Calculated properties

Task: estimate the QSGW result for Sr2CaO3 (P-3m1) (-1% biaxial strain in the (0001) plane).
Answer: theoretical minimum vertical band gap 6.886 eV

Task: estimate the HSE12s result for ordered CuIn0.5Al0.5S2 (I-42m, tetragonal) (on the lattice of Cu2GaAlS4).
Answer: theoretical minimum vertical band gap 2.348 eV

Task: estimate the r2SCAN+rVV10 result for Mg2Zn2SnPbO8 (C2/m) (on the lattice of Mg2Zn2SnGeO8).
Answer: theoretical minimum vertical band gap 2.220 eV

Task: estimate the PBEsol result for magnesite (magnesium carbonate) (+1.5% biaxial strain in the (0001) plane, other dimensions held).
Answer: theoretical minimum vertical band gap 5.590 eV

Task: estimate the PBEsol result for BeO2 (Pa-3).
Answer: theoretical minimum vertical band gap 4.330 eV

Task: estimate the DD-RSH-CAM result for RbBrF2 (P6_3/mmc, hexagonal).
Answer: theoretical minimum vertical band gap 8.036 eV

Task: estimate the HISS+SOC result for ordered InP0.4As0.4Sb0.2 (I-4m2, tetragonal).
Answer: theoretical minimum vertical band gap 0.621 eV

Task: estimate the B3LYP result for Al3As2Sb (P3m1, trigonal) (at 4 GPa).
Answer: theoretical minimum vertical band gap 1.742 eV

Q: What does HSE06 give for Cs2HfF6 (P-3m1)?
A: The theoretical minimum vertical band gap is 9.384 eV.

Task: estimate the OFR2 result for B3PAsSb (Imm2, orthorhombic) (at 3 GPa).
Answer: theoretical minimum vertical band gap 0.561 eV

Q: What does r2SCAN give for Rb2CdZrO4 (rubidium cadmium zirconium oxide) (I-4, tetragonal) (on the lattice of K2CdZrO4)?
A: The theoretical minimum vertical band gap is 3.747 eV.

Task: estimate the AM05 result for ordered Rb0.5Na0.5LiSe (P4mm, tetragonal).
Answer: theoretical minimum vertical band gap 2.071 eV

Task: estimate the HSE06 result for Ba2AuN (barium gold nitride) (R-3m, rhombohedral) (on the lattice of Sr2AuN).
Answer: theoretical minimum vertical band gap 0.925 eV

Q: What does TM give for ordered CdSn0.5Si0.5P2 (I-4, tetragonal) (on the lattice of Hg2SnSiP4)?
A: The theoretical minimum vertical band gap is 1.400 eV.

Task: estimate the WC result for InSiCN (P3m1).
Answer: theoretical minimum vertical band gap 1.549 eV

Q: What does MS0 give for CaZnOTe (P6_3mc, hexagonal)?
A: The theoretical minimum vertical band gap is 2.004 eV.

Task: estimate the LDA result for Sc2InN3 (scandium indium nitride) (P-3m1, trigonal) (at 2 GPa).
Answer: theoretical minimum vertical band gap 1.980 eV

Task: estimate the DD-r2SCANH result for cubic aluminum nitride (F-43m, cubic) (at 3 GPa).
Answer: theoretical minimum vertical band gap 6.620 eV
Experimentally, AlN (F-43m) has a smallest direct gap of 5.93 eV (film, spectroscopic ellipsometry).

Q: What does TASK give for AlInO3 (P63/mmc)?
A: The theoretical minimum vertical band gap is 3.374 eV.

Task: estimate the HSE06 result for CdSnTeO6 (P312, trigonal).
Answer: theoretical minimum vertical band gap 3.760 eV

Q: What does HSE12s give for Zr3GeO8 (I-42m)?
A: The theoretical minimum vertical band gap is 6.263 eV.

Q: What does RS-DDH give for Ag3VS2Se2 (Cmm2, orthorhombic)?
A: The theoretical minimum vertical band gap is 2.114 eV.

Q: What does LC-ωPBE give for CsRbHCl (R3m, rhombohedral) (-0.8% biaxial strain in the (0001) plane)?
A: The theoretical minimum vertical band gap is 9.716 eV, the strain-induced change in total energy is 0.261 meV/atom and the average in-plane stress (tensile positive) is -0.152 GPa.

Q: What does AM05 give for ordered Al1.5Ga0.5CO (Fmm2, orthorhombic) (+0.8% uniaxial strain along [010])?
A: The theoretical minimum vertical band gap is 1.254 eV.